Computed values

compound	space group	system	method	remark	result	measured
Sc2RuAl	Fm-3m	-	DFT-PBEsol	-	density of electronic states g(E) within roughly 0.2 eV on either side of the Fermi level 0.551 states/eV per atom; average Fermi velocity 4.671 10⁵ m/s; G_VRH 42.33 GPa; aggregate Young's modulus Y (VRH) 113.6 GPa; elastic stiffness constant C11 158.5 GPa; elastic stiffness constant C12 100.8 GPa	-
HfNbZnC	P-3m1	-	optB88-vdW	-	density of electronic states g(E) within roughly 0.2 eV on either side of the Fermi level 0.635 states/eV per atom	-
Nb2GaSb3	P-4m2	-	PET-OMAD-S (machine-learned potential)	without LO-TO splitting	highest phonon wavenumber at q = 0 (without LO–TO splitting) 237 cm^-1	-
Sc3S4	I4/mmm	-0.8% biaxial strain in the (100) plane	r2SCAN+D3(BJ)	-	V/N 19.1 A^3/atom	-
Ga2AlP3	C222	-	DFT-r2SCAN	-	ρ_calc 3.525 g/cc; mean nearest-neighbour distance 2.364 Å; cell parameter a 5.462 Å; unit cell dimension b 16.39 Å; unit cell dimension c 5.461 Å; average nearest-neighbor distance at the 4-coordinate P site 2.365 Å	-
Sr4O3	P-43m	-	DFT-HSE06	-	theoretical electronic band gap 0.82 eV	-
Cs2PbBr6	Fm-3m	-	TM	-	V/N 35.4 A^3/atom	-
ordered Rb2S0.5Se0.5	P4/mmm	-	DFT-r2SCAN	-	lowest zone-center optical phonon frequency (negative if imaginary) 49.43 cm^-1; one-third of the trace of the high-frequency dielectric tensor 3.044; orientationally averaged refractive index in the long-wavelength limit 1.745; birefringence Δn (ne − no) 0.001	-
GaAlN2	Pmmn	-2% biaxial strain in the (100) plane	DFT-HSE06	-	theoretical electronic band gap 3.71 eV	-
Cs3RbCu2AsP	Pm	-	DFT-r2SCAN	-	mean bond length at the As site for 2-fold coordination 2.340 Å; mean bond length at the P site for 2-fold coordination 2.206 Å	-
Mg6CdO7	R-3m	on the lattice of Mg6ZnO7	DFT-r2SCAN	-	theoretical minimum direct band gap 3.439 eV	-
L12 Pt3Sn	-	+0.5% biaxial strain in the (111) plane	HISS+SOC	without LO-TO splitting	highest phonon wavenumber at q = 0 (without LO–TO splitting) 179 cm^-1	-
CoPtBr6	R-3	-	DFT-PBEsol	-	net magnetization 0.37 Bohr magnetons per atom	-
Cd4ZnSeTe4	R3m	-	DFT-PBEsol	-	compression modulus 44 GPa	-
VZn2Al	P4/mmm	-	DFT-PBEsol	-	density of electronic states g(E) within roughly 0.2 eV on either side of the Fermi level 0.339 states/eV per atom; average Fermi velocity 4.379 10⁵ m/s; G_VRH 88.20 GPa; aggregate Young's modulus Y (VRH) 216.8 GPa; elastic stiffness constant C11 233.7 GPa; elastic stiffness constant C12 82.47 GPa	-
Ba2PtAu	Amm2	at 1.5 GPa	DFT-r2SCAN	-	lowest zone-center optical phonon frequency (negative if imaginary) 49.57 cm^-1	-
LiInS2	I4/mcm	-	optB88-vdW	-	V/N 21.4 A^3/atom	LiInS2 (Pna21): volume 22.43 Å³/atom (diffraction)
AgCuAl	Ama2	-	DFT-PBEsol	-	E_f -0.13 eV/atom	-
NiGa2O4	P-3m1	-	r2SCAN+rVV10	-	lowest zone-center optical phonon frequency (negative if imaginary) 79.62 cm^-1	-
Pd5ZnSe	P4/mmm	-	DFT-r2SCAN	-	V/N 15.6 A^3/atom	-
BaNiGa2	R-3m	-	DFT-r2SCAN	-	V/N 22.6 A^3/atom	-
PtAlSi	F-43m	-	OFR2	-	density of electronic states g(E) within roughly 0.2 eV on either side of the Fermi level 0.323 states/eV per atom; average Fermi velocity 9.336 10⁵ m/s	-
H5NF2	Imm2	-	r2SCAN+D3(BJ)	-	E_f -1.16 eV/atom	H5NF2 (solid, Pmna): formation enthalpy -191.9 kcal/mol (single crystal, 298 K)
MgLaAu2Zn2	P-3m1	-	DFT-HSE06	-	elastic stiffness constant C33 102.1 GPa; elastic stiffness constant C44 1.96 GPa; ν (Hill average) 0.421	-